{"formula": "Fe₅Pt₆Zn", "sg": "C2/m, #12", "xc": "r2SCAN", "magnetization M [μ_B/atom]": 1.51}
{"formula": "C9H14N4O", "sg": "P-1", "xc": "r2SCAN+rVV10 shifted to the HSE06 gap", "refractive index at 589 nm for light polarized at 44° to b": 1.58, "refractive index at 589 nm at 37° to the c axis": 1.70, "refractive index at 589 nm for light polarized at 46° to b": 1.75}
{"formula": "CsKCu2I4", "sg": "I222", "xc": "r2SCAN+rVV10", "average volume per atom [Å3/atom]": 40.0}
{"formula": "Li₃N₄Sr₂Ta", "sg": "Pnnm, #58", "xc": "r2SCAN", "stiffness matrix element C44 [GPa]": 44.8, "stiffness matrix element C55 [GPa]": 65.4, "stiffness matrix element C66 [GPa]": 55.3}
{"formula": "Fe₇O₂₄P₆", "sg": "P-1, #2", "xc": "r2SCAN+U", "mean atoms-in-molecules (AIM) basin volume for Fe [Å³]": 9.0, "mean atoms-in-molecules (AIM) basin volume for P [Å³]": 2.7, "mean atoms-in-molecules (AIM) basin volume for O [Å³]": 13.9}
{"formula": "(C4H4N2)(C2I2F4)", "sg": "P-1", "xc": "r2SCAN+rVV10", "average volume per atom [Å3/atom]": 14.1, "lab value": "volume = 15.10 Å³/atom (180 K, diffraction)"}
{"formula": "AcBaNpO₆", "sg": "P-31c, #163", "xc": "r2SCAN", "E_form [eV atom⁻¹]": -3.11}
{"formula": "Sc(OH)3", "sg": "R-3", "xc": "r2SCAN", "hull distance [meV/atom]": 0.0, "cohesive energy (E_coh) [eV atom⁻¹]": 4.86, "theoretical density [g/cc]": 2.63, "lab value": "Sc(OH)3 (Im-3): density = 2.65 g/cm³"}
{"formula": "NaSi2O4(OH)·H2O", "sg": "Fdd2", "xc": "r2SCAN + spin-orbit coupling", "valence-band spin splitting Δ_v [meV]": 0.00, "spin splitting Δ_CB [meV]": 0.00}
{"formula": "BaFeO₆Po", "sg": "C2, #5", "xc": "r2SCAN+U", "hull distance [meV/atom]": 58, "theoretical density [g/cc]": 5.84, "energy of formation including the spin-orbit interaction [eV atom⁻¹]": -1.496}
{"formula": "GaKO₂", "sg": "Pbca, #61", "xc": "HSE06", "calculated energy gap [eV]": 4.98}
{"formula": "Cu2Au3Ga", "sg": "Cmmm", "xc": "r2SCAN", "mean imaginary part of the interband dielectric function from 800 to 2500 nm": 22}